Computed values

Crystal  Space group  System  Theory  Remark  Energy of formation [eV/atom]  observed
ordered Ge₀.₅Si₀.₅O₂  #143  P3 order with 50% unlike pairs  GGA-PBE  -  -2.19  -
HgAuAlO₄  #160  -  SevenNet-l3i5 (machine-learned potential)  -  -0.96  -
WZrO4  P4/mmm  -  DFT-LDA  -  -3.00  -
BaAl₂HfO₆  #121  -  SevenNet-0 (machine-learned potential)  -  -2.94  -
ordered Hg₀.₅Zn₀.₅S₀.₅Se₀.₅  #160  -  GGA-PBE  -  -0.46  -
TiNiSi2  P4/mmm  -  GGA-PBE  doubtful: it includes the strain energy of another functional's geometry  -0.51  -
ordered HgS₀.₅Se₀.₅  #156  -  GGA-PBE  doubtful: it includes the strain energy of another functional's geometry  -0.20  -
PbAl₂TiO₆  #123  -  SevenNet-0+D3(BJ) (machine-learned potential)  -  -2.30  -
In₂GaP₃  #44  -  PET-OMat-S (machine-learned potential)  -  -0.28  -
Cs₂ZnS₂  #72  -  revPBE  -  -1.21  -
Zr₂HfSe₆  #164  -  r²SCAN  -  -1.18  -
ZrTiN2  P-6m2  started as P-6m2  GGA-PBEsol  doubtful: it includes the strain energy of another functional's geometry  -1.84  -
nickel monosilicide  #194  started as NiAs type  RPBE  -  -0.32  NiSi (Pnma): formation enthalpy = -0.447 eV/atom
ordered Zn₀.₇₅Hg₀.₂₅Se  #160  -  DFT-LDA  -  -0.54  -
delta′-niobium nitride  -  -  SCAN  doubtful: it includes the strain energy of another functional's geometry  -1.34  NbN (phase not stated): formation enthalpy = -236.4 kJ/mol (298.15 K)
Ca₂BiTaO₆  #123  -  GGA-PBE  -  -2.13  -
titanium orthosilicate  #3  -  MACE-MPA-0+D3(BJ) (machine-learned potential)  -  -3.01  -
WIr₂Al  #225  -  GGA-PBEsol  -  -0.10  -
ordered InP₀.₆As₀.₄  #160  -  PET-MAD-S 1.6 (machine-learned potential)  -  -0.37  -
sodium borohydride  #63  -  AM05  doubtful: it includes the strain energy of another functional's geometry  -0.26  NaBH4 (Fm-3m): formation enthalpy = -188.6 kJ/mol (298 K)
NaCu₃O₂  #166  -  r2SCAN+D3(BJ)  doubtful: it includes the strain energy of another functional's geometry  -0.67  -
Sr2TiNbO6  P4/mmm  -  GGA-PBEsol  doubtful: it includes the strain energy of another functional's geometry  -3.14  -
ordered AuCl₀.₅I₀.₅  #166  -  RPBE  -  0.19  -
Zr₂Nb₃N₅  #166  -  optB88-vdW  doubtful: it includes the strain energy of another functional's geometry  -1.55  -
Lu₂CH₂  #119  -  PET-OMat-S (machine-learned potential)  -  -0.24  -
YSbO4  I41/amd  -  MACE-MPA-0 (machine-learned potential)  -  -2.40  -
Sc₂AlPAs₂  #187  -  SevenNet-l3i5 (machine-learned potential)  doubtful: it relaxed to a cell whose proportions differ from the given one's by over 8%  -0.66  -
ordered GeS₀.₂₅Se₀.₇₅  #4  -  rev-vdW-DF2  -  -0.28  -
Ti₃Co₃Ge₂Si  #174  -  GGA-PBE  -  -0.65  -
Zn₆S₃Se₂Te  #123  -  SevenNet-l3i5 (machine-learned potential)  -  -0.37  -
Ru₄Pt  #139  -  PET-OMat-S (machine-learned potential)  -  0.05  -
HfWN₂  #44  -  r²SCAN  doubtful: it includes the strain energy of another functional's geometry  -0.97  -